DFT results

| Crystal | Space group | System | Functional | Average volume per atom [Å³/atom] | lab value |
|---|---|---|---|---|---|
| P3PbSbSiZn2 | P1 | - | PET-MAD-S 1.6 (machine-learned potential) | 23 | - |
| cesium zinc iodide CsZnI3 | Cmc21 | at a pressure of 6 GPa | GGA-PBEsol | 32 | - |
| HfTaNbC3 | P3m1 | - | r²SCAN | 12 | - |
| ordered Al0.5In0.5GaS2Se | P1 | +0.8% [010] uniaxial strain | GGA-PBEsol | 23 | - |
| KCuCl2 | I-42d | -0.75% biaxial strain in the (001) plane | GGA-PBEsol | 23 | - |
| ordered In2.5Ga0.5S4 | I-4 | at a pressure of 6 GPa | GGA-PBEsol | 19 | - |
| intermetallic Rh2NiZn4 | I4/mmm | - | r2SCAN+rVV10 | 14 | - |
| ordered In0.25Al0.75P | P3m1 | - | PET-OMat-S (machine-learned potential) | 22 | - |
| barium tungsten selenide BaWSe4 | I41/amd | - | GGA-PBEsol | 35 | - |
| MnP-type WP | Pnma | - | vdW-DF-cx | 14 | volume 14.39 Å³/atom (diffraction) |
| AlGaS2Te | Cmc21 | - | LDA | 22 | - |
| intermetallic HfZrGa | P4/nmm | - | GGA-PBEsol | 20 | - |
| Sr4H3F5 | P-43m | - | GGA-PBEsol | 16 | - |
| intermetallic Ti2Ru3IrAl2 | I-4m2 | - | r2SCAN+SOC | 14 | - |
| ordered TaGe0.25Sn0.75 | P-43m | - | HSE | 29 | - |
| cubic BaF2 | Fm-3m | - | r²SCAN | 20 | volume 19.86 Å³/atom (diffraction) |
| intermetallic TaMo8 | I4/mmm | at a pressure of 4.5 GPa | r²SCAN | 16 | - |
| lanthanum tin oxide La3SnO | Pm-3m | under biaxial strain of +1.6% in the (001) plane | r²SCAN | 26 | - |
| Hf2SiGeO8 | I-4m2 | - | HSE | 11 | - |
| K2Li2ZrSe4 | C2/m | - | PET-OMat-S (machine-learned potential) | 25 | - |
| titanium nitride Ti3N4 | R-3m | - | BEEF-vdW | 10 | - |
| intermetallic Nb2MoZn | P4/mmm | -2.25% [110] uniaxial strain | HSE | 16 | - |
| GeHfO8Si2 | Cmm2 | at a pressure of 3 GPa | GGA-PBEsol | 9 | - |
| K2AlGaTe4 | I-42m | - | r²SCAN | 33 | - |
| strontium ruthenium silicide SrRu2Si2 | I4/mmm | - | AM05 | 18 | - |
| Cs2Ag2ZnHgSe4 | C222 | - | PET-MAD-S 1.6 (machine-learned potential) | 28 | - |
| intermetallic Nb2VMn3 | P4/mmm | under biaxial strain of +2% in the (110) plane | HSE | 14 | - |
| chromium nitride CrN2 | P-6m2 | - | GGA-PBEsol | 8 | - |
| strontium platinum antimonide SrPtSb2 | Cmmm | - | r²SCAN | 27 | - |
| potassium lithium beryllium telluride KLiBeTe2 | P3m1 | - | HSE | 27 | - |
| Ba2Al3GaSe8 | Pm | - | r²SCAN | 29 | - |
| Sc2InN3 | Immm | - | BEEF-vdW | 12 | - |